First-principles data

A neutral Nb vacancy in Ta2NbC3 [P-3m1] (24-atom cell, from the pure elements) was studied in r2SCAN+SOC (remark: doubtful: it includes the strain energy of another functional's geometry), where its ΔE_f equals 4.16 eV.

The (001) surface of Mn2SiGe [P21] (13.8 Å film) was studied in r2SCAN (remark: doubtful), where its work function φ equals 4.51 eV.

Within r2SCAN, HfTi5N6 [P2/m, monoclinic] is found to have a density of states N(E) averaged over approximately E_F ± 0.4 eV of 0.397 states/eV per atom.

The (001) facet of orthorhombic CrB (8.7 Å film) was studied in r2SCAN (remark: doubtful: it includes the strain energy of another functional's geometry), where its E_surf equals 3.66 J/m².

tetragonal BiOCl was studied in MACE-MPA-0+D3(BJ) (machine-learned potential), where its ΔE_f equals -1.55 eV/atom. When BiOCl (P4/nmm) is measured, the formation enthalpy is -371 kJ/mol (298 K).

Within r2SCAN, the (11-20) facet of hcp Lu (5.2 Å film) is found to have a work function φ of 3.04 eV. In the lab, Lu (P63/mmc) shows a work function of 3.3 eV (experimental value quoted from Michaelson's 1977 compilation).

Within PBEsol, AlBP2 [Cm, monoclinic] is found to have a calculated energy band gap of 0.00 eV.

The (110) facet of VW2Si6 [Immm, orthorhombic] (8.8 Å film) was studied in WC, where its density of states N(E) averaged over approximately E_F ± 0.2 eV equals 0.554 states/eV per atom.